Calculated properties

Task: estimate the r²SCAN result for LiCaRuGa3 in R3m (-1.5% biaxial strain in the (0001) plane).
Answer: cell volume per atom 17.2 Å³/atom

Task: estimate the r²SCAN result for CuAl2-type iron digermanide.
Answer: minimum optical phonon frequency ω_min at the Γ point (imaginary modes negative) 130.6 cm-1

Task: estimate the r²SCAN result for Ti2MoAl in P42/mmc.
Answer: E_form -0.22 eV/atom

Task: estimate the r²SCAN result for CdHgMg2Te6Zn2 in P2 (-1.2% equibiaxial strain in (001)) (remark: without LO-TO splitting).
Answer: ω_max(Γ) 271 cm-1

Q: What does PBEsol give for Co2HfSi2 in I4/mmm (P = 4 GPa)?
A: The lattice constant a is 3.665 angstrom, the c is 9.469 angstrom, the ρ is 9.205 g/cm^3, the average nearest-neighbor distance is 2.328 angstrom, the shortest Co–neighbor distance in the first coordination shell is 2.202 angstrom and the largest Co–ligand distance in the first coordination shell is 2.202 angstrom.

Q: What does PBEsol give for Ta2TiWC2 in P3m1 (remark: doubtful)?
A: The ab-plane electron-phonon resistivity at 300 K is 35.10 uOhm cm, the c-axis ρe-ph at 300 K is 67.29 uOhm cm, the electron-phonon coupling strength λ is 0.135 and the average distance an electron travels between collisions at 300 K is 12.34 nm.

Task: estimate the r²SCAN result for Ag3PdTi4 in P4/mmm (in the unit cell of Sc4PdAg3).
Answer: average nearest-neighbor distance 2.910 angstrom and average distance from the Ti site to its first coordination shell 3.045 angstrom

Task: estimate the r²SCAN result for Li2HgSiSe2Te2 in Fmm2 (+1.2% shear strain between [010] and [100]).
Answer: minimum optical phonon frequency ω_min at the Γ point (imaginary modes negative) 20.92 cm-1

Q: What does PET-OMAD-S (machine-learned potential) give for GeTi in P6_3/mmc?
A: The E_form is -0.46 eV/atom.

Q: What does PBEsol give for RhSc5 in C2/m?
A: The cell volume per atom is 21.2 Å³/atom.

Q: What does HSE12s give for CuPt-ordered AlAs2Ga (-0.75% equibiaxial strain in (0001))?
A: The calculated direct gap Eg,dir is 1.934 eV.

Task: estimate the rVV10 result for magnesium diiodide in R-3m.
Answer: minimum optical phonon frequency ω_min at the Γ point (imaginary modes negative) 59.96 cm-1

Q: What does HSEsol+SOC give for PtS3TeZr in P3m1 (-0.5% equibiaxial strain in (0001))?
A: The calculated direct gap Eg,dir is 1.068 eV.

Q: What does Stillinger-Weber (force field) give for Cd4SSe3 in P-43m?
A: The CdS–CdSe mixing energy (F-43m endmembers as reference) is 3.546 meV per atom.

Task: estimate the r²SCAN result for GaLi2Te4Y in I-4.
Answer: electron band mass 0.59 mₑ

Task: estimate the GFN1-xTB (tight binding) result for AlBGa3P5 in R3m (-2.25% uniaxial strain parallel to [11-20]).
Answer: E_strained − E_unstrained 3.131 meV per atom and uniaxial tensile stress (negative in compression) -2.247 GPa

Q: What does r²SCAN give for Ta2NbRu6Pt3 in C2/m?
A: The D(E) averaged from about 0.4 eV below to about 0.4 eV above EF is 0.680 states/eV per atom.

Q: What does r²SCAN give for GaInO6Zn3 in R3m?
A: The lattice constant a is 3.288 angstrom, the c is 41.39 angstrom, the ρ is 6.127 g/cm^3 and the average nearest-neighbor distance is 1.971 angstrom.

Task: estimate the HSE06 result for Cu2LaSb2Zr in P-3m1.
Answer: E_form -0.73 eV/atom

Q: What does PBEsol give for orthorhombic potassium niobium oxide?
A: The E_form is -2.60 eV/atom.
When it is measured, the formation enthalpy is -1336 kJ/mol (orthorhombic perovskite, powder, 298 K, oxide melt solution calorimetry with thermochemical cycle).

Q: What does HSE06 give for BaF6V2 in P-31m (remark: not the ground state)?
A: The maximum local spin moment is 2.457 μ_B.

Q: What does SevenNet-l3i5 (machine-learned potential) give for HfPdPtRh in Pmmm?
A: The E_form is -0.93 eV/atom.

Task: estimate the r²SCAN result for M-type lutetium orthotantalate in C2/c (remark: without LO-TO splitting).
Answer: ω_max(Γ) 824 cm-1

Q: What does HSE06+D3(BJ) give for Nb3ReS8 in R3m?
A: The calculated E_gap is 0.52 eV.